{"compound": "triclinic C₄I₄S₃", "space_group": "P1̄, No. 2", "method": "PBEsol+D3(BJ)", "volume per atom [A^3/atom]": 23.2}
{"compound": "orthorhombic CrFeIr₂", "space_group": "Pmmm, No. 47", "system": "+2% biaxial strain in the (001) plane", "method": "MACE-MPA-0 (machine-learned potential)", "volume per atom [A^3/atom]": 13.7}
{"compound": "tetragonal BSb (boron antimonide)", "space_group": "P4₂/mnm, No. 136", "method": "SOGGA", "volume per atom [A^3/atom]": 18.7}
{"compound": "tetragonal PtRh₃Y₄", "space_group": "P4/mmm, No. 123", "system": "+1% biaxial strain in the (110) plane", "method": "PET-MAD-S 1.6 (machine-learned potential)", "volume per atom [A^3/atom]": 20.4}
{"compound": "orthorhombic Co₆FeNi₂", "space_group": "Immm, No. 71", "method": "r2SCAN", "volume per atom [A^3/atom]": 10.8}
{"compound": "khatyrkite (Al₂Cu)", "experiment": "volume 14.96 Å³/atom (diffraction)", "method": "EAM (force field)", "volume per atom [A^3/atom]": 14.7}
{"compound": "cubic Be₆CdHgS₈", "space_group": "F4̄3m, No. 216", "method": "SCAN", "volume per atom [A^3/atom]": 16.9}
{"compound": "tetragonal IrLa₂O₅", "space_group": "I4/m, No. 87", "system": "+0.8% biaxial strain in the (100) plane", "method": "r2SCAN", "volume per atom [A^3/atom]": 14.9}
{"compound": "monoclinic Na₂Nb₂S₅Se", "space_group": "Cm, No. 8", "method": "PBEsol", "volume per atom [A^3/atom]": 19.6}
{"compound": "cubic InCl (indium(I) chloride)", "space_group": "Fm3̄m, No. 225", "experiment": "InCl (P213): volume 29.56 Å³/atom (diffraction)", "method": "PBEsol", "volume per atom [A^3/atom]": 30.8}
{"compound": "orthorhombic Ag₂HgS₄Sn", "space_group": "Ama2, No. 40", "method": "SevenNet-l3i5 (machine-learned potential)", "volume per atom [A^3/atom]": 25.6}
{"compound": "Mn2S3", "space_group": "R-3c", "system": "at 4.5 GPa", "method": "MACE-MPA-0 (machine-learned potential)", "volume per atom [A^3/atom]": 14.5}
{"compound": "La6CoSn2", "space_group": "P-62m", "method": "HSE06", "volume per atom [A^3/atom]": 30.9}
{"compound": "monoclinic Al₃BiCd", "space_group": "P2₁/m, No. 11", "method": "BEEF-vdW", "volume per atom [A^3/atom]": 22.0}
{"compound": "monoclinic CrHf₅N₆", "space_group": "C2/m, No. 12", "method": "PET-OMat-S (machine-learned potential)", "remark": "not the ground state", "volume per atom [A^3/atom]": 11.2}
{"compound": "monoclinic zirconium dioxide", "space_group": "P2₁/c, No. 14", "system": "-4.5% uniaxial strain along [001]", "experiment": "unstrained ZrO2 (P21/c): volume 11.73 Å³/atom (298 K, diffraction)", "method": "r2SCAN", "volume per atom [A^3/atom]": 11.5}
{"compound": "tetragonal NiPt₃Si₄Sr₂", "space_group": "P4̄m2, No. 115", "method": "PET-OMat-S (machine-learned potential)", "volume per atom [A^3/atom]": 18.2}
{"compound": "rhombohedral As₂In₅N₂Sb", "space_group": "R3m, No. 160", "system": "+1% uniaxial strain along [0001]", "method": "PBEsol", "volume per atom [A^3/atom]": 23.8}
{"compound": "tetragonal FeNi₃", "space_group": "I4/mmm, No. 139", "experiment": "FeNi3 (Pm-3m): volume 11.14 Å³/atom (diffraction)", "method": "EAM (force field)", "volume per atom [A^3/atom]": 11.1}
{"compound": "NiAs-type BeTe", "space_group": "P63/mmc", "method": "HSE06", "volume per atom [A^3/atom]": 19.0}
{"compound": "HfZr6In", "space_group": "Amm2", "system": "+1.6% uniaxial strain along [001]", "method": "r2SCAN", "volume per atom [A^3/atom]": 23.0}
{"compound": "triclinic C₄H₆O₂S₂", "space_group": "P1̄, No. 2", "experiment": "volume 10.92 Å³/atom (153 K, diffraction)", "method": "HSE06+D3", "volume per atom [A^3/atom]": 10.9}
{"compound": "tetragonal FeMoO₆Pb₂", "space_group": "I4/m, No. 87", "method": "PBEsol", "volume per atom [A^3/atom]": 12.4}
{"compound": "body-centered cubic argon", "system": "at 6 GPa", "method": "PET-OMAD-S+D3(BJ) (machine-learned potential)", "volume per atom [A^3/atom]": 23.5}
{"compound": "cubic Cu₆MoS₈Sn", "space_group": "F4̄3m, No. 216", "system": "at 2 GPa", "method": "PET-OMat-S+D3(BJ) (machine-learned potential)", "volume per atom [A^3/atom]": 18.4}
{"compound": "rhombohedral Cl₆In₂KLa", "space_group": "R3, No. 146", "method": "B3PW91", "volume per atom [A^3/atom]": 37.0}
{"compound": "tetragonal GaNi₂Pt", "space_group": "I4̄m2, No. 119", "method": "r2SCAN", "volume per atom [A^3/atom]": 12.5}
{"compound": "monoclinic Fe₃Ni₂Pd₃Pt₂", "space_group": "Pm, No. 6", "method": "PBEsol", "volume per atom [A^3/atom]": 13.1}
{"compound": "orthorhombic CH₄N₂Se", "space_group": "P2₁2₁2, No. 18", "system": "at 2 GPa", "method": "HSE06+D3", "volume per atom [A^3/atom]": 10.4}
{"compound": "tetragonal AuBa₅Zn₄", "space_group": "P4/mmm, No. 123", "system": "-0.75% uniaxial strain along [100]", "method": "PBEsol", "volume per atom [A^3/atom]": 31.2}
{"compound": "orthorhombic AgFe₂SbTe₄", "space_group": "Aem2, No. 39", "method": "PBEsol", "remark": "not the ground state", "volume per atom [A^3/atom]": 28.8}
{"compound": "triclinic C₁₄H₈CuAs₆O₂", "space_group": "P1̄, No. 2", "system": "at 3 GPa", "method": "r2SCAN+D3(BJ)", "volume per atom [A^3/atom]": 11.7}